Calculated properties

cobalt aluminide (CoAl), film with its surfaces parallel to the (100) planes, around 8 Å in thickness, indices relative to the ordered structure's axes | LDA | magnetization M: 0.24 μ_B/atom
iron distannide (FeSn2) in I4/mcm, #140, (101) slab, 8.1 Å thick film | LDA (remark: not the ground state) | magnetization M: 0.56 μ_B/atom
FeCoPtNi in Pm, #6 | WC | magnetization M: 1.30 μ_B/atom [expt.: Fe0.25Co0.25Ni0.25Pt0.25 (alloy, Fm-3m): saturation moment per atom 1.456 μB (50 K, isothermal magnetization curve)]
CoCu in P-6m2, #187, (11-20) slab, 7.4 Å thick film | PBEsol | magnetization M: 0.81 μ_B/atom
marcasite-type cobalt ditelluride, (001) slab, 3.9 Å thick film | PBE (remark: doubtful) | magnetization M: 0.00 μ_B/atom
B20 manganese monosilicide, (001) slab, 9.0 Å thick film | PBEsol | magnetization M: 0.78 μ_B/atom
GdCo3Ni2 in Cmmm, #65 | WC (remark: not the ground state) | magnetization M: 1.96 μ_B/atom
L10 CoPt in P4/mmm | PBE | magnetization M: 1.10 μ_B/atom [expt.: net moment 1.2 μB/atom]
FeNi in Pm-3m | PBEsol | magnetization M: 1.70 μ_B/atom [expt.: Fe0.5Ni0.5 (alloy, Fm-3m): saturation moment per atom 1.65 μB (magnetisation)]
YMnAs2 in P4/nmm, (100) surface, 7.7 Å film | r2SCAN | magnetization M: 0.65 μ_B/atom
RhCo in P-6m2, #187, (11-20) slab, 4.0 Å thick film | PBE | magnetization M: 1.46 μ_B/atom
FeCoB in Fmmm, #69, (110) slab, 5.3 Å thick film | PBE | magnetization M: 1.10 μ_B/atom